Calculated properties

At the r2SCAN+U level, tetragonal Y₂VO₄(AsO₄) (space group I4̄m2) shows a magnetic moment per atom of 0.00 μ_B/atom.

At the r2SCANh level, tetragonal Ba₈ZrTi₇O₂₄ (space group I4mm) shows a magnetic moment per atom of 0.00 μ_B/atom.

At the r2SCAN+rVV10 level, cubic Ga₃Se₄ (space group P4̄3m) shows a magnetic moment per atom of 0.00 μ_B/atom.

According to the Boltzmann equation for a metal (on r2SCAN's electron-phonon coupling, with PBEsol's spin-orbit correction), tetragonal SrZnIn₂Sn (space group I4mm) has a r2SCAN electron mean free path at 300 K, including any spin-orbit correction of 9.4 nm, a phonon contribution to the electrical resistivity at 300 K of 35.41 μΩ-cm, a r2SCAN resistivity of a square wire of width 8 nm at 300 K, including any spin-orbit correction of 56.8 μΩ-cm, a Drude relaxation time at 300 K (r2SCAN, with any spin-orbit correction) of 10.0 fs, a ratio of worst-direction to best-direction resistivity in r2SCAN, after any SOC correction of 2.48 and a phonon-limited resistivity at 300 K along the most conductive direction (r2SCAN, with any spin-orbit correction) of 28.36 μΩ-cm.

At the derived from AMSET without the carriers' screening of phonons (r2SCAN's bands fitted to HSE06's, with spin-orbit coupling), and from the phonons' Boltzmann equation (r2SCAN+rVV10) level, ZnGaPS (space group R3m) shows an n-type zT_max at 900 K with κ_lat extrapolated from 300 K of 0.274.

According to HSE, orthorhombic SrInON (space group Pca2₁) has a calculated direct band gap of 1.82 eV, a calculated Eg (with SOC) of 1.82 eV, a crystal density of 5.32 g/cc and a decomposition energy ΔEd (compound minus competing phases) of 174 meV per atom.

According to r²SCAN, orthorhombic ScPdZn (space group Cmcm) has a crystal density of 7.04 g/cc, a decomposition energy ΔEd (compound minus competing phases) of -42 meV per atom, a cohesive energy Ec of 3.94 eV per atom and a total DOS at the Fermi energy of 0.53 per eV per atom.

At the DD-RSH-CAM level, Th2S3-type titanium(III) oxide (space group Pnma) shows a calculated band gap of 0.66 eV. Experiment gives Ti2O3 (corundum, R-3c) a band gap of 0.2 eV (optical conductivity).

At the vdW-DF-cx level, monoclinic Hf₂Te (space group C2/m) shows a magnetic moment per atom of 0.00 μ_B/atom.

At the r²SCAN level, orthorhombic Mg₂AsN₃ (space group Cmc2₁) shows an E_f of -0.66 eV per atom.

At the r2SCAN+rVV10 level, tetradymite (Bi2Te2S) (space group R-3m) shows a κL along a at 300 K (BTE, r2SCAN) of 2.71 W/(m K), a κL along b at 300 K (r2SCAN, phonon BTE) of 2.71 W/(m K), a c-axis phonon thermal conductivity κph at T = 300 K (Boltzmann transport equation, r²SCAN meta-GGA) of 0.79 W/(m K), a phonon MFP at 50% of cumulative κL at 300 K from the Boltzmann transport equation with r2SCAN of 33.0 nm, an average lattice thermal conductivity κL at 300 K without isotope scattering (Boltzmann transport equation, r2SCAN) of 2.08 W/(m K) and a τ_4ph⁻¹/τ_tot⁻¹ for heat-carrying modes (r2SCAN-BTE, T = 300 K) of 11.0 %.

According to the bands' velocities (r2SCAN, with PBEsol's spin-orbit correction), rhombohedral ScTaC₂ (space group R3̄m) has a plasma frequency (r2SCAN, with any SOC correction) of 3.55 eV.